{"formula": "PtPdSi2", "sg": "P2_1/m", "case": "Al(Si) defect (site 1 of 2), under -2% of biaxial strain in the (100) plane (on the ordered crystal's own axes), 6.25% Al", "xc": "PBEsol", "cell length a [Å]": 5.674, "b [Å]": 3.480, "unit-cell edge length c [Å]": 5.864, "mean dopant–neighbour distance over the 8 closest atoms [Å]": 2.605, "atomic volume change ΔΩ/Ω_0 [%]": 0.079}
{"formula": "HfZrSe2Te2", "sg": "Cm", "xc": "vdW-DF-cx", "cell volume per atom [Å³/atom]": 26.9}
{"formula": "Sb2Se2S", "sg": "C2/m", "xc": "rev-vdW-DF2", "calculated energy gap [eV]": 0.00, "observed": "Sb2Se2S (alloy, Pnma): band gap = 1.25 eV (nanostructure, optical absorption)"}
{"formula": "Ru2Ni3PtAl6", "sg": "P4/mmm", "case": "Ge(Al) defect (site 1 of 3), 4.17% Ge", "xc": "PBEsol", "electronic density of states near the Fermi level (within about 0.4 eV) [states/eV per atom]": 0.402}
{"formula": "Sr2ScRuO6", "sg": "R-3", "case": "neutral Sr vacancy, 30-atom cell", "xc": "r2SCAN", "remark": "not the ground state", "largest on-site spin moment [μB]": 1.605}
{"formula": "alpha-Fe", "xc": "r2SCAN", "electronic density of states near the Fermi level (within about 0.4 eV) [states/eV per atom]": 0.763, "electron spin polarization in an energy window around E_F [%]": -63.34, "largest on-site spin moment [μB]": 2.793, "observed": "ordered moment = 2.175 μB (α, for Fe, 300 K, spin moment)"}
{"formula": "Sc3RuCoAlGa3", "sg": "P-6", "xc": "r2SCAN", "electronic density of states near the Fermi level (within about 0.4 eV) [states/eV per atom]": 0.539, "enthalpy of mixing ΔH_mix from the P-6 end members Sc3RuCoGa4 and Sc3RuCoAl4 [meV atom⁻¹]": 33.95}
{"formula": "L21 ZrAu2In", "case": "Pt(Au) defect, 1 in 16", "xc": "PBEsol", "remark": "doubtful", "substitution energy [eV]": -0.82}
{"formula": "AlB2-type PuB2", "case": "N(B) defect, 1 in 24", "xc": "LDA", "remark": "not the ground state", "electronic density of states near the Fermi level (within about 0.4 eV) [states/eV per atom]": 1.620, "electron spin polarization in an energy window around E_F [%]": 66.33, "M_tot per cell [μB]": 45.34, "largest on-site spin moment [μB]": 3.562}
{"formula": "Zr6In4AlGa", "sg": "I4/mmm", "xc": "PET-OMAD-S (machine-learned potential)", "B_0 [GPa]": 102}
{"formula": "GdPt2Si2", "sg": "P4/nmm", "xc": "BEEF-vdW", "magnetization M [μB per atom]": 1.40}
{"formula": "Au2Cu2SnBi", "sg": "I4mm", "case": "Zn(Au) defect (next to 1 Au, 4 Bi, 4 Cu and 1 Sn), 1 in 10", "xc": "r2SCAN", "substitution energy [eV]": 0.21}